r2SCAN predicts that ordered GeSe<sub>0.5</sub>Te<sub>0.5</sub> [Cm] (biaxial ε<sub>∥</sub> = +2%, (010) plane) has a distance from selenium to the furthest atom in its first coordination sphere of 3.350 angstrom and a relative change in the (010) interplanar spacing of -0.891 %.

TASK predicts that NaLi<sub>2</sub>CuO<sub>2</sub> [I4mm] (biaxial ε<sub>∥</sub> = +1.5%, (001) plane) has a calculated lowest direct bandgap of 3.681 eV.

PBE predicts that Ta<sub>4</sub>VC<sub>5</sub> [R-3m] (biaxial ε<sub>∥</sub> = +1%, (0001) plane) has an electronic density of states near the Fermi level (within about 0.2 eV) of 0.403 states/eV per atom, a strain energy per atom of 3.881 meV atom⁻¹ and a half-trace of the in-plane stress tensor (compression negative) of 5.604 GPa.

PBE gives Co<sub>4</sub>AlSiO<sub>8</sub> [F-43m] (-2.4% [111] uniaxial strain) a V/N of 9.8 A^3/atom.

GW (G₀W₀@PBE) gives SiGe [P3m1] (+1.6% biaxial strain in the (0001) plane) a calculated lowest direct bandgap of 0.661 eV.

LDA gives Pb3SnO4 [Pm] (+1% biaxial strain in the (001) plane) a calculated lowest direct bandgap of 1.571 eV.

PET-OMat-S (machine-learned potential) predicts that tricobalt tetraoxide [Fd-3m] (biaxial ε<sub>∥</sub> = -3%, (001) plane) has a strain energy per atom of 12.36 meV atom⁻¹ and a half-trace of the in-plane stress tensor (compression negative) of -6.986 GPa.

r2SCAN predicts that ordered LiCl<sub>0.2</sub>Br<sub>0.8</sub> [I4/mmm] has a hole conductivity effective mass (directional harmonic mean) of 1.323 m0.

MACE-MPA-0 (machine-learned potential) predicts that Sb<sub>2</sub>CO<sub>5</sub> [Imm2] (remark: doubtful: it includes the strain energy of another functional's geometry) has an enthalpy of formation of -1.31 eV per atom.

r²SCAN+rVV10 predicts that CoGeH<sub>3</sub> [Cmcm] (under an applied pressure of 4 GPa) has a V/N of 8.0 A^3/atom.

PBEsol predicts that magnesium tin nitride [R3m] (keeping the MgGeN<sub>2</sub> lattice) has a lowest q = 0 optical phonon frequency ν<sub>opt</sub> (minus sign if imaginary) of 68.52 1/cm.

PBE predicts that zirconium oxide [P4<sub>2</sub>/nmc] has a V/N of 11.5 A^3/atom. As measured, it has a volume of 11.13 Å³/atom (diffraction).

LDA gives SnSi<sub>5</sub> [P3m1] a V/N of 21.9 A^3/atom.

PBE gives Zn<sub>4</sub>SSe<sub>2</sub>Te [Pmm2] (remark: doubtful: it includes the strain energy of another functional's geometry) an enthalpy of formation of -0.63 eV per atom.

PBE gives CdZnTe2 [P3m1] a calculated VBM–CBM gap of 0.61 eV.

PBEsol+D3 predicts that half-Heusler lithium zinc arsenide [F-43m] has a V/N of 16.6 A^3/atom.

PBE gives potassium pentaselenide [P2<sub>1</sub>2<sub>1</sub>2<sub>1</sub>] a calculated VBM–CBM gap of 1.00 eV.

HSE06 predicts that Sr<sub>4</sub>As<sub>2</sub>O [I4/mmm] has a calculated lowest direct bandgap of 1.906 eV.

PBEsol gives spinel Lu<sub>2</sub>MnS<sub>4</sub> (+0.5% [110] uniaxial strain) a V/N of 22.2 A^3/atom. When unstrained Lu2MnS4 (Fd-3m) is measured, the volume is 23.26 Å³/atom (diffraction).

r2SCAN predicts that InAl3AsBi3 [Cm] (-1.2% biaxial strain in the (001) plane) has a strain energy per atom of 2.367 meV atom⁻¹ and a half-trace of the in-plane stress tensor (compression negative) of -1.036 GPa.

r2SCAN predicts that Ge<sub>8</sub>S<sub>2</sub>Se<sub>5</sub>Te [Pm] (+1% [100] uniaxial strain) (remark: doubtful: the result may have an error that comes from the set-up or the analysis) has an electron effective mass m* of 0.28 m0.

PBEsol predicts that AgGaSeTe [P3m1] (-0.8% [0001] uniaxial strain) has an average lateral strain of 0.342 %.

GFN1-xTB (tight binding) predicts that α-silicon nitride [P31c] (biaxial ε<sub>∥</sub> = +0.8%, (0001) plane) has a hole conductivity effective mass (directional harmonic mean) of 2.513 m0, a strain energy per atom of 1.591 meV atom⁻¹ and a half-trace of the in-plane stress tensor (compression negative) of 2.804 GPa.

PBEsol gives PZT 50/50 [R3m] (-2% [0001] uniaxial strain) an average lateral strain of 0.479 %.

PBE predicts that rutile vanadium dioxide has a V/N of 9.9 A^3/atom. Experimentally, VO2 (P42/mnm) has a volume of 9.77 Å³/atom (diffraction).

rev-vdW-DF2 predicts that MgGe2SnTe5 [P3m1] (-1.5% uniaxial strain along [0001]) has a lattice constant a of 4.281 angstrom, a unit-cell parameter c of 16.08 angstrom, a mass density of 6.027 g cm⁻³, an average nearest-neighbor distance ⟨d<sub>NN</sub>⟩ of 2.935 angstrom, a minimum first-shell distance around Te of 2.828 angstrom and a distance from tellurium to the furthest atom in its first coordination sphere of 3.239 angstrom.

SevenNet-l3i5 (machine-learned potential) gives Cu2ClI [Pmc21] a V/N of 23.8 A^3/atom.

PBE gives Ti<sub>2</sub>MoN<sub>3</sub> [P-3m1] an electronic density of states near the Fermi level (within about 0.2 eV) of 0.530 states/eV per atom.

EAM (force field) gives FeCo<sub>2</sub>Pd [P4mm] (biaxial ε<sub>∥</sub> = +3.6%, (110) plane) a V/N of 12.5 A^3/atom.

PBE0@PBE gives Ge5HfN8 [I-4] a calculated lowest direct bandgap of 3.476 eV.

PBEsol predicts that an isolated sheet of bismuth(III) telluride has an average nearest-neighbor distance ⟨d<sub>NN</sub>⟩ of 2.976 angstrom, a thickness d from the bottommost to the topmost atom of 6.553 angstrom, a lattice constant a of 4.339 angstrom, a b-axis length of 10.73 angstrom and a Bi-site bond distance averaged over the first neighbor shell of 3.122 angstrom.

PBEsol gives HfTi<sub>2</sub>NiSi<sub>4</sub> [Pm] (-1.5% [001] uniaxial strain) an electronic density of states near the Fermi level (within about 0.2 eV) of 0.493 states/eV per atom, a strain energy per atom of 0.338 meV atom⁻¹ and a uniaxial tensile stress (negative in compression) of -0.632 GPa.